1. Bi7V8WO32 (P1): DFT-HSE06 calculated band gap E<sub>g</sub> 1.7 eV
2. Li2Cd3Cl8 (C2/m): DFT-HSE06 calculated band gap E<sub>g</sub> 5.0 eV
3. Li<sub>2</sub>MgGeO<sub>4</sub> (Pc): DFT-HSE06 calculated band gap E<sub>g</sub> 5.9 eV; vs observed: Li2MgGeO4 (orthorhombic Pmn2_1, Pmn21): band gap 5.47 eV (powder, 300 K, diffuse reflectance spectroscopy)
4. Ba<sub>2</sub>CdSe<sub>3</sub> (Pnma): DD-r2SCANH with spin-orbit coupling calculated band gap E<sub>g</sub> 3.0 eV
5. ordered Hg<sub>0.4</sub>Cd<sub>0.6</sub>Se<sub>0.2</sub>S<sub>0.8</sub> (I-4m2): r2SCAN+rVV10 calculated band gap E<sub>g</sub> 0.5 eV
6. FeZrI6 (P-31c): DFT-HSE06 calculated band gap E<sub>g</sub> 2.4 eV
7. LiAs (P21/c): DFT-HSE06 calculated band gap E<sub>g</sub> 1.0 eV
8. distorted-rutile NbO<sub>2</sub> (I4<sub>1</sub>/a): DFT-HSE06 calculated band gap E<sub>g</sub> 1.5 eV; vs observed: band gap 0.88 eV
9. CdAlSbS (I2<sub>1</sub>2<sub>1</sub>2<sub>1</sub>): DFT-HSE06 calculated band gap E<sub>g</sub> 1.4 eV
10. Sr<sub>26</sub>InO<sub>27</sub> (Fm-3m): r2SCAN0 calculated band gap E<sub>g</sub> 2.0 eV
11. CaZn<sub>7</sub>Ge<sub>8</sub>Te<sub>8</sub>O<sub>48</sub> (P312): r2SCANh calculated band gap E<sub>g</sub> 3.9 eV
12. Os<sub>2</sub>Ge (Pnma): DFT-HSE06 calculated band gap E<sub>g</sub> 0.0 eV
13. AgIn<sub>2</sub>SbTe<sub>2</sub> (Cm): DFT-HSE06 calculated band gap E<sub>g</sub> 0.6 eV
14. LiSrHf<sub>7</sub>O<sub>16</sub> (P1): PBE0 calculated band gap E<sub>g</sub> 2.7 eV
15. KCuZrTe<sub>3</sub> (Cmcm): DFT-HSE06 calculated band gap E<sub>g</sub> 0.2 eV
16. Cd3ZnS4 (I-42m): DD-RSH-CAM with spin-orbit coupling calculated band gap E<sub>g</sub> 2.9 eV
17. MnAl<sub>2</sub> (I4/mmm): DFT-PBEsol calculated band gap E<sub>g</sub> 0.0 eV
18. MgZn<sub>2</sub>N<sub>2</sub> (P-3m1): HSE06+D3 calculated band gap E<sub>g</sub> 1.7 eV
19. Li<sub>16</sub>Ta<sub>15</sub>SbO<sub>48</sub> (Cm): r2SCANh calculated band gap E<sub>g</sub> 4.0 eV
20. thortveitite (Sc2Si2O7) (C2/m): DFT-HSE06 calculated band gap E<sub>g</sub> 6.4 eV
21. AgC2O2 (P21/c): DFT-HSE06 calculated band gap E<sub>g</sub> 2.8 eV
22. CuMgInTe<sub>3</sub> (C222<sub>1</sub>): DFT-HSE06 calculated band gap E<sub>g</sub> 1.5 eV
23. wurtzite MgTe (P63mc): DD-r2SCANH with spin-orbit coupling calculated band gap E<sub>g</sub> 3.9 eV; vs observed: band gap 3.49 eV (β, wurtzite, direct)
24. ordered Ba<sub>0.5</sub>Ca<sub>0.5</sub>Ga<sub>2</sub>O<sub>4</sub> (Imm2): an optimally tuned hybrid with spin-orbit coupling calculated band gap E<sub>g</sub> 6.0 eV
25. ordered PbHf<sub>0.0625</sub>Ti<sub>0.9375</sub>O<sub>3</sub> (Fm-3m): r2SCANh calculated band gap E<sub>g</sub> 2.6 eV
26. BeZnGe2Sb4 (I-42m): DFT-HSE06 calculated band gap E<sub>g</sub> 0.0 eV
27. BN (Fmm2): DD-r2SCANH calculated band gap E<sub>g</sub> 5.9 eV; vs observed: BN (hexagonal (α-BN), P63/mmc): band gap 6.0 eV (approximate)
28. Cu2MgSiS4 (I-42m): DFT-HSE06 calculated band gap E<sub>g</sub> 3.0 eV; vs observed: Cu2MgSiS4 (Pmn21): band gap 3.2 eV (powder, UV/Vis/NIR diffuse reflectance)
29. Bi<sub>7</sub>InTi<sub>16</sub>O<sub>44</sub> (P1): r2SCANh calculated band gap E<sub>g</sub> 3.4 eV
30. Na2O2·8H2O (C2/c): GW (G0W0@r2SCAN) calculated band gap E<sub>g</sub> 7.4 eV
31. calcite LuBO<sub>3</sub> (R-3c): DD-r2SCANH with spin-orbit coupling calculated band gap E<sub>g</sub> 8.6 eV
32. PbSb<sub>4</sub>Te<sub>7</sub> (P-3m1): DFT-HSE06 calculated band gap E<sub>g</sub> 0.3 eV